NaLi2As (space group R3m); LDA; theoretical smallest valence-to-conduction band gap at the same k-point 0.288 eV
Tl2Ga2AlAs5 (space group I-4m2); PET-OMAD-S (machine-learned potential); lowest optical phonon frequency at Γ (imaginary shown as negative) 29.33 cm⁻¹
Sr2IrH5 (space group I4mm), +2.4% uniaxial strain along [001]; PET-OMAD-S (machine-learned potential) (remark: without LO-TO splitting); ω_max(Γ) 1920 cm⁻¹
Y6Ge3Se2S (space group C2/m), +0.75% biaxial strain in the (001) plane; SevenNet-l3i5 (machine-learned potential); lowest optical phonon frequency at Γ (imaginary shown as negative) 71.75 cm⁻¹
AgLaSn (space group I4/mmm); r2SCAN (remark: doubtful: the average over energy may be far from the value at the Fermi level itself, and can even change the other way); electronic DOS in a window of about ±0.2 eV centered on the Fermi energy 0.990 states/eV per atom
MnFe2Pd (space group I4/mmm); PBEsol (remark: not the ground state); formation enthalpy 0.17 eV atom⁻¹
Sn2SiGe (space group Imm2); LDA; formation enthalpy 0.09 eV atom⁻¹
Mg2Cd2SeTe3 (space group Amm2); LDA; theoretical energy band gap 1.23 eV
AgAuAs2O4 (space group Pm); HSE06; hole effective mass (harmonic mean over directions) 0.551 m_e
MnGaGe (space group P4/nmm); HSE12s; electronic DOS in a window of about ±0.2 eV centered on the Fermi energy 0.250 states/eV per atom; spin polarization near EF 16.42 %; maximum local spin moment 4.413 Bohr magnetons [observed: ordered moment = 1.66 μB (Cu2Sb type, for Mn, M(I) site)]
MgZnO2 (space group R-3m), +1.8% shear strain between [0001] and [11-20]; r2SCAN; theoretical smallest valence-to-conduction band gap at the same k-point 3.673 eV [observed: MgZnO2 (alloy, P63mc): band gap = 4.5 eV (film)]
Sc4PAsSb2 (space group P2/m); N12-SX; electronic DOS in a window of about ±0.4 eV centered on the Fermi energy 0.149 states/eV per atom
GdGeO (space group C2/m), on the lattice of GdSiO; r2SCAN; theoretical energy band gap 0.99 eV
TaNbMo6 (space group P4/mmm), -1% biaxial strain in the (100) plane; PET-MAD-S 1.6 (machine-learned potential); volume per atom 16.0 Å³ per atom
BaWF6 (space group P312); PBEsol (remark: without LO-TO splitting); ω_max(Γ) 612 cm⁻¹
YInS2 (space group R3m); PBEsol; Debye temperature derived from elastic moduli 254.1 K